DFT results

Calculations on HgClI (space group P21/m, monoclinic) with rev-vdW-DF2 yield a crystal density of 5.844 g/cm3, a ⟨d_NN⟩ of 2.515 angstrom, a unit-cell edge length a of 6.768 angstrom, a cell parameter along the b axis of 4.518 angstrom, a lattice constant c of 6.937 angstrom and a β angle of the conventional unit cell of 103.5 °.
With r²SCAN, we obtain for PbTh (space group I41/amd, tetragonal) a crystal density of 11.85 g/cm3, a ⟨d_NN⟩ of 3.311 angstrom, a unit-cell edge length a of 4.683 angstrom, a lattice constant c of 11.23 angstrom and a shortest interatomic distance involving Pb of 3.311 angstrom. Experimentally, PbTh (I41/amd) has a density of 12.51 g/cm³ (tetragonal, related to α-ThSi2, X-ray density, X-ray powder diffraction) and a = 4.545, c = 11.288 Å (diffraction).
With PBEsol, we obtain for Co3Ir (space group P-6m2, hexagonal) (remark: not the ground state) a crystal density of 13.21 g/cm3, a ⟨d_NN⟩ of 2.464 angstrom, a unit-cell edge length a of 2.582 angstrom, a lattice constant c of 8.032 angstrom and a ⟨d⟩ from the Ir site to its 12 NNs of 2.579 angstrom.
Calculations on Pt5Ni2Ge4 (space group P3m1) with r²SCAN yield a crystal density of 13.46 g/cm3, a ⟨d_NN⟩ of 2.457 angstrom, a unit-cell edge length a of 3.961 angstrom, a lattice constant c of 12.56 angstrom and a mean distance between the Pt site and its first-shell neighbors of 2.858 angstrom.
With r²SCAN, we obtain for TiCu2AgSe4 (space group I-42m, tetragonal) a crystal density of 5.436 g/cm3, a ⟨d_NN⟩ of 2.435 angstrom, a unit-cell edge length a of 5.678 angstrom, a lattice constant c of 11.35 angstrom and a ⟨d⟩ from the Ti site to its 4 NNs of 2.410 angstrom.
Calculations on InNi4U (space group F-43m, cubic) (+0.5% uniaxial strain along [110]) with PBEsol yield a crystal density of 11.75 g/cm3, a ⟨d_NN⟩ of 2.575 angstrom, a shortest U nearest-neighbour distance of 2.860 angstrom, a d_max from U to its first coordination shell of 3.000 angstrom and an avg. transverse strain ε_T of -0.167 %.
With HSE06, we obtain for ZrSeTe (space group I212121, orthorhombic) a crystal density of 4.242 g/cm3, a ⟨d_NN⟩ of 2.603 angstrom, a unit-cell edge length a of 6.332 angstrom, a cell parameter along the b axis of 6.478 angstrom, a lattice constant c of 11.37 angstrom and a ⟨d⟩ from the Zr site to its 4 NNs of 2.640 angstrom.
With r²SCAN, we obtain for NbMoHf (space group P3m1, trigonal) a crystal density of 11.15 g/cm3, a ⟨d_NN⟩ of 2.787 angstrom, a unit-cell edge length a of 4.585 angstrom, a lattice constant c of 3.005 angstrom and a shortest interatomic distance involving Mo of 2.765 angstrom.